Computed values

We ran DFT-PBEsol on Hf$_3$SnO$_8$ in I$\bar{4}$2m and found that its calculated E$_g$^dir is 3.713 eV.
We ran HSE06@PBE on Al$_2$S$_3$ in R$\bar{3}$c (+1.5% (0001) biaxial strain) and found that its calculated E$_g$^dir is 3.778 eV. Experimentally, unstrained Al2S3 (α, P61) has a band gap of 4.1 eV (300 K).
We ran DFT-PBEsol on ordered Hf$_{0.5}$Ti$_{0.5}$O$_2$ in Pmn2$_1$ and found that its calculated E$_g$^dir is 3.507 eV.
When zinc-blende AlAs in F$\bar{4}$3m ([111] axis strained uniaxially by -2%) is calculated with GW (G0W0@PBE), the calculated E$_g$^dir is 2.421 eV. Experiment gives unstrained AlAs (cubic, F-43m) a smallest direct gap of 2.95 eV.
When ordered Sc$_{0.5}$Al$_{0.25}$In$_{0.25}$N in Pmm2 (-1.6% (001) biaxial strain) is calculated with DFT-PBE, the calculated E$_g$^dir is 1.326 eV.
When anatase HfO$_2$ is calculated with GW (G0W0@PBE), the calculated E$_g$^dir is 6.670 eV. Experimentally, HfO2 (monoclinic, P21/c) has a smallest direct gap of 5.61 eV (powder, 300 K, diffuse reflectance).
When ordered Ge$_{0.625}$Si$_{0.375}$ in Cm ([100] axis strained uniaxially by +3%) is calculated with HSE06@PBE, the calculated E$_g$^dir is 1.297 eV.
When LuAlTa$_2$O$_8$ in P2 (lattice fixed to that of LuScTa$_2$O$_8$) is calculated with mBJ, the calculated E$_g$^dir is 4.991 eV.